Within r2SCAN meta-GGA, Ag2 Ge1 Se2 Te1 (Imm2, orthorhombic) is found to have a volume of 28 Å³/atom.

Within r2SCAN+rVV10, the Ba-In-Bi compound BaIn₂Bi (Cmcm, orthorhombic) is found to have a volume of 34 Å³/atom.

Within r2SCAN meta-GGA, the yttrium osmium oxide Y₅Os₂O₁₂ (C2/m, monoclinic) is found to have a volume of 13 Å³/atom.

Within r2SCAN meta-GGA, the hafnium antimonide HfSb (P2₁3, cubic) is found to have a volume of 22 Å³/atom.

Y2ON (R-3m) was studied in r2SCAN meta-GGA, where its volume equals 14 Å³/atom.

the hafnium titanium nitride HfTiN₂ (P4/mmm, tetragonal) was studied in r2SCAN meta-GGA, where its volume equals 11 Å³/atom.

Within r2SCANh, the radium strontium zirconium oxide RaSr₃Zr₄O₁₂ (P4/mmm, tetragonal) is found to have a volume of 14 Å³/atom.

alpha-strontium aluminate was studied in HSE06 hybrid DFT, where its volume equals 14 Å³/atom. As measured, it has a volume of 13.71 Å³/atom (diffraction).